DFT results

Calculations on monoclinic LiH<sub>3</sub>NI in P2<sub>1</sub>, no. 4 with LDA+U yield a computed widest gap near the Fermi level of 3.860 eV and a computed gap between filled and empty levels of 3.860 eV.

Calculations on substitutional copper on the rhodium site (Cu<sub>Rh</sub>) (site 1 of 2) in cubic Ti<sub>6</sub>Rh<sub>7</sub>Al<sub>16</sub> in Fm-3m, no. 225 (1 out of 7) with r2SCAN meta-GGA yield a density of states within about 0.4 eV of the Fermi level of 0.411 states/eV per atom.

With vdW-DF3-opt1, we obtain for the (1 0 0) surface of monoclinic Ca<sub>3</sub>Ag<sub>2</sub>F<sub>8</sub> in P2/m, no. 10 (13.3 Å thick film) an electron affinity of 4.0 eV.

With DFT-LDA, we obtain for Ba substituting for La (site 2 of 2) in La2YScO6 in R3 (1 in 6) (remark: doubtful: it includes the strain energy of another functional's geometry) a substitution energy of 4.1 eV.

With HSE06 hybrid DFT, we obtain for substitutional lead on the titanium site (Pb<sub>Ti</sub>) in L12 titanium trialuminide (1 out of 8) a substitution energy of 4.1 eV.

Calculations on the (1 1 0) surface of cubic MgAgBi in F-43m, no. 216 (11.7 Å thick film) with HSE06 hybrid DFT yield a density of states within about 0.2 eV of the Fermi level of 0.104 states/eV per atom.

With MS2, we obtain for monoclinic TaNbMoWSe<sub>8</sub> in Pm, no. 6 (remark: doubtful: the cells may differ in a second way, such as a distortion that only some of them made, so their differences needn't come from the stated change) a density of states within about 0.4 eV of the Fermi level of 0.374 states/eV per atom.

Calculations on neutral antisite hafnium on the antimony sublattice (Hf<sub>Sb</sub>) (next to 3 Hf and 3 Zr) in trigonal HfZr<sub>3</sub>Sb<sub>2</sub>P<sub>2</sub> in P3m1, no. 156 (32-atom supercell, referenced to the pure elements) with HSE06 hybrid DFT (remark: doubtful: it includes the strain energy of another functional's geometry) yield a defect formation energy of 5.2 eV.

With r2SCAN meta-GGA, we obtain for Sb substituting for Ni in NiCo2S4 in I41/amd (1 in 4) a density of states within about 0.4 eV of the Fermi level of 0.428 states/eV per atom.

With vdW-DF, we obtain for S substituting for O (next to 2 Ni) in Y2Ni2O7 in Fd-3m (1 in 28) (remark: doubtful: the moment doesn't fit the electron count, so bands are partly filled on this k-mesh) a net spin moment of the cell of 3.875 μB and a largest spin moment on one atom of 0.734 μB.

With DFT-LDA, we obtain for orthorhombic MnCuFeGe<sub>3</sub> in Imma, no. 74 a net moment of 0.3 μB per atom.

With PET-OMat-S (machine-learned potential), we obtain for tetragonal LaScP in I4/mmm, no. 139 a bulk modulus of 68 GPa.

Calculations on Zn substituting for Cu in Ti2CoCu in Fm-3m (1 in 8) with DFT (PBEsol) yield a density of states within about 0.4 eV of the Fermi level of 1.179 states/eV per atom.

With DFT (PBEsol), we obtain for substitutional antimony on the tin site (Sb<sub>Sn</sub>) (5-fold site) in orthorhombic Ba<sub>2</sub>Pd<sub>4</sub>Sn<sub>3</sub>Bi in C222, no. 21 (1 out of 9) a lattice constant a of 6.725 Å, a lattice constant b of 6.715 Å, a lattice constant c of 10.74 Å, a mean distance from the doped site to its 5 nearest neighbours of 2.655 Å and a change in volume per atom of -0.153 %.

With r2SCAN+D3(BJ), we obtain for a free-standing 2D crystal of monoclinic Bi<sub>2</sub>Sb<sub>4</sub>SeTe<sub>8</sub> in C2/m, no. 12 (2-layer-thick film) a hole mass (harmonic mean over directions) of 0.626 m_e.

Calculations on monoclinic AlCu in P2<sub>1</sub>/m, no. 11 with HSE06 hybrid DFT (remark: doubtful: it includes the strain energy of another functional's geometry) yield an energy of formation of -0.2 eV per atom. Experiment gives AlCu (η2, C2/m) a formation enthalpy of -39.9 kJ/mol.

With HSE06 hybrid DFT, we obtain for cubic Ca<sub>6</sub>VS<sub>8</sub> in Fm-3m, no. 225 a largest spin moment on one atom of 1.138 μB.

Calculations on triclinic Zn<sub>4</sub>Hf<sub>3</sub>SnO<sub>12</sub> in P-1, no. 2 with r2SCAN meta-GGA yield an energy of formation of -2.6 eV per atom.

Calculations on cubic calcium hexafluorotitanate (CaTiF<sub>6</sub>) in Fm-3m, no. 225 with HSE06 hybrid DFT yield an energy of formation of -3.8 eV per atom.

With HSE06 hybrid DFT, we obtain for substitutional aluminum on the gallium site (Al<sub>Ga</sub>) (next to 1 As and 3 Sb) in monoclinic In<sub>5</sub>Ga<sub>2</sub>AsSb<sub>6</sub> in Cm, no. 8 (1 out of 6) (remark: doubtful: it includes the strain energy of another functional's geometry) a substitution energy of -0.1 eV.

With r2SCAN meta-GGA, we obtain for monoclinic V<sub>3</sub>Mo<sub>8</sub> in C2/m, no. 12 a shortest distance between two atoms of 2.666 Å.

Calculations on the (11-20) surface of trigonal PdNi<sub>3</sub>GeSi in P3m1, no. 156 (5.9 Å thick film) with r2SCAN+rVV10 yield a density of states within about 0.2 eV of the Fermi level of 0.650 states/eV per atom.

With mBEEF, we obtain for trigonal MgScNi in P31m, no. 157 a density of states within about 0.4 eV of the Fermi level of 0.797 states/eV per atom.

Calculations on a neutral vacant oxygen site (Va<sub>O</sub>) in cubic BaIn<sub>2</sub>O<sub>4</sub> in Fd-3m, no. 227 (calculated in a cell of 28 atoms) with TASK yield a computed widest gap near the Fermi level of 2.124 eV and a computed gap between filled and empty levels of 2.124 eV. Experimentally, undoped BaIn2O4 (monoclinic, P21/c) has a band gap of 2.8 eV (powder, diffuse reflectance).